First-principles data

| compound | space group | case | measured | method | remark | result |
|---|---|---|---|---|---|---|
| monoclinic Bi$_2$Hg$_3$S$_2$Cl$_8$ | C2/m, no. 12 | - | - | r2SCAN+rVV10 | - | effective mass of electrons 1.45 m_0 |
| monoclinic Ni$_3$PtSiGe$_3$ | Pm, no. 6 | (001) in-plane biaxial strain of +1.6%, no out-of-plane cell relaxation | - | PBEsol | - | D(E) averaged from about 0.2 eV below to about 0.2 eV above E$_F$ 0.317 states/eV per atom; strain energy per atom 7.780 meV per atom; average of the two in-plane principal stresses (tension taken as positive) 5.657 GPa |
| cubic ZnLa | Pm$\bar{3}$m, no. 221 | in the YZn lattice | - | PBE | without LO-TO splitting | maximum zone-center phonon frequency (no LO-TO splitting) 149 1/cm |
| GeWTe$_3$ | - | sheet | - | PBEsol | - | ionization potential 4.38 eV |
| HfGeZr2O8 | P1 | -0.75% uniaxial strain along [100] | - | HSE06@PBE | - | theoretical E$_g$^dir 5.891 eV |
| rhombohedral Hg$_7$S$_4$Se$_3$ | R3m, no. 160 | - | - | r2SCAN | - | formation enthalpy -0.21 eV per atom |
| HfTi3O8 | C2/m | - | - | PBEsol | - | average volume per atom 10.8 Å³ per atom |
| Ba3SrTa2O9 | P63/mmc | - | volume = 16.34 Å³/atom (diffraction) | MACE-MPA-0 (machine-learned potential) | - | average volume per atom 17.1 Å³ per atom |